[rev-vdW-DF2] CaPbBr4 (P2_1/c, monoclinic): calculated band gap = 3.14 eV
[r2SCAN+rVV10] Si2N2ICl (P21): calculated band gap = 4.34 eV
[phonons alone in r2SCAN, at 300 K] MgTiRh2 (Fm-3m, cubic): mean free path of electrons at 300 K in r2SCAN = 36.7 nm
[DFT (r2SCAN)] strontium zinc oxide (Pnma, orthorhombic): hole mass in the heaviest direction = 44.15 mₑ, holes' distance to the next band at their edge = 0.01 eV, electrons' least distance to the next band, among the states near their edge = 1.27 eV, holes' least distance to the next band, among the states near their edge = 0.00 eV
[r2SCAN+U] Li3V2OF7 (Cm, monoclinic): largest atomic moment = 1.50 μB, magnetisation = 0.00 T, lead of parallel spins over the best other order = -1 meV per magnetic atom
[r2SCAN+rVV10] AsSeI (P2_12_12_1, orthorhombic): density = 5.21 g/cm³, energy above competing phases = 8 meV/atom, cohesive energy = 2.58 eV/atom
[AMSET (r2SCAN's bands fitted to HSE06's, with spin-orbit coupling)] KSnGeH (P3m1, trigonal), temperature: 300, bands: hse06, carriers: electrons, doping: 19: mobility of electrons at 300 K by AMSET = 1340 cm²/(V s), mobility of electrons at 300 K by AMSET along the second-best axis = 1878 cm²/(V s), share of polar phonons in the pure crystal's scattering of electrons at 300 K = 83 %, rate at which polar phonons scatter electrons in the pure crystal at 300 K = 13.5 per ps, mobility with 10¹⁹ electrons per cm³ at 300 K by AMSET = 789 cm²/(V s), conductivity with 10¹⁹ electrons per cm³ at 300 K by AMSET = 1264 S/cm
[DFT (r2SCAN)] VNi4P16 (C2/c, monoclinic): width of the hyperbolic range of photon energy = 0.00 eV, chroma C* = 2, lightness L* = 77, redness a* = -1, yellowness b* = 1, share of sunlight that a flat surface absorbs = 49 %
[r2SCAN+rVV10] BaIrIn2 (Cmcm): formation energy = -0.49 eV per atom
[DFT (r2SCAN)] LiRaCl3 (P4/mbm, tetragonal): volume = 24.3 Å³ per atom
[DFT (r2SCAN)] Sc3RuC4 (Immm, orthorhombic): width of the clear window above the lowest plasmon = 0.00 eV, width of the hyperbolic range of photon energy = 0.11 eV, chroma C* = 1, lightness L* = 72, redness a* = 1, yellowness b* = 0.00
[r2SCAN+rVV10] NbS2Cl2 (C2/m, monoclinic): barrier to sliding = 4.06 meV/Å², barrier to sliding, at the harder gap if there are two = 4.06 meV/Å²
[r2SCAN, of the electrons alone, at long wavelengths] niobium oxyphosphate (P2/m, monoclinic): refractive index = 1.937, birefringence = 0.118
[the Bethe-Salpeter equation (on r2SCAN's bands)] boron nitride (R3m, rhombohedral): binding energy of the lowest singlet exciton by the Bethe-Salpeter equation = 0.692 eV, height of the first bright exciton above the lowest singlet = 0.000 meV, total oscillator strength of the first bright exciton = 1.76 per nm³, height of the lowest singlet exciton above the lowest triplet = 62.1 meV [experimental value: BN (hBN, P63/mmc): exciton binding energy 149 meV, or 0.149 eV (single crystal, optical absorption and cathodoluminescence)]
[DFT (r2SCAN)] ZrGaAl2 (I4/mmm, tetragonal): resistivity at 300 K of a square wire 8 nm wide in r2SCAN = 27.2 μΩ cm
[DFT (PBE)] Y2PtAu (Fm-3m): net magnetic moment = 0.00 μB per atom
[r2SCAN+rVV10] SrSc2Po4 (P2/c, monoclinic): density = 6.73 g/cm³, energy above competing phases = 29 meV/atom, cohesive energy = 4.15 eV/atom
[r2SCAN+rVV10] Cs2AuOH (P2_1/m, monoclinic): density = 5.56 g/cm³, energy above competing phases = 38 meV/atom, cohesive energy = 3.08 eV/atom
[phonons alone in PBEsol, at 300 K] Zr2BI2 (P-3m1, trigonal): mean free path of electrons at 300 K = 7.1 nm
[DFT (r2SCAN)] LuGaAl2 (P4/mmm): phonon-limited resistivity at 300 K along the best direction in r2SCAN = 8.67 μΩ cm, ratio of the highest to the lowest resistivity by direction in r2SCAN = 1.11, phonon-limited resistivity at 77 K by Ziman's formula in r2SCAN = 1.28 μΩ cm, rise of the phonon-limited resistivity with temperature at 300 K in r2SCAN = 0.37 % per K, Drude lifetime of the electrons at 300 K in r2SCAN = 12.5 fs, plasma energy in r2SCAN = 6.48 eV
[DFT (r2SCAN)] ZrMo3Tc4 (Im-3m, cubic): net magnetic moment = 0.00 μB per atom
[DFT (r2SCAN)] BaIrPtAs2 (I-4m2, tetragonal): volume = 21.7 Å³ per atom
[DFT (PBEsol)] Li3Ge (Fm-3m), wavelength: 555, thickness: 10: redness a* = 66, yellowness b* = -2, chroma C* = 66, share of sunlight that a flat surface absorbs = 32 %, transmittance of daylight through a film 10 nm thick = 90 %, width of the hyperbolic range of photon energy = 0.00 eV
[DFT (r2SCAN)] RbAgBi2O4 (P-3m1): electronic permittivity = 5.48, lowest optical vibration = -61 cm⁻¹, highest vibration at Γ, with the longitudinal shift = 588 cm⁻¹
[DFT (r2SCAN)] scandium monoselenide (P6_3/mmc, hexagonal): density = 4.98 g/cm³, energy above competing phases = 26 meV/atom, cohesive energy = 5.09 eV/atom, states at Fermi level = 0.58 per eV per atom
[DFT (r2SCAN)] LaMgSbO (P4/nmm, tetragonal): volume = 22.9 Å³ per atom
[DFT (r2SCAN)] KYO2 (R-3m, rhombohedral): calculated band gap = 4.55 eV
[DFT (r2SCAN)] K2Ti5C3O4 (R-3m, rhombohedral): density = 4.37 g/cm³, energy above competing phases = 39 meV/atom, cohesive energy = 6.20 eV/atom, states at Fermi level = 0.18 per eV per atom
[hybrid DFT (HSE06)] Li2Be(CN2)2 (Ccce, orthorhombic): calculated band gap = 5.37 eV
[r2SCAN+rVV10] zinc orthotellurate (R3, rhombohedral): volume = 10.6 Å³ per atom [experimental value: Zn3TeO6 (C2/c): volume 11.32 Å³/atom (293 K, diffraction)]
[DFT (r2SCAN)] NaBrO2 (P21/c): net magnetic moment = 0.00 μB per atom
[hybrid DFT (HSE06)] AgScSe2 (P-42_1m, tetragonal): calculated band gap = 1.37 eV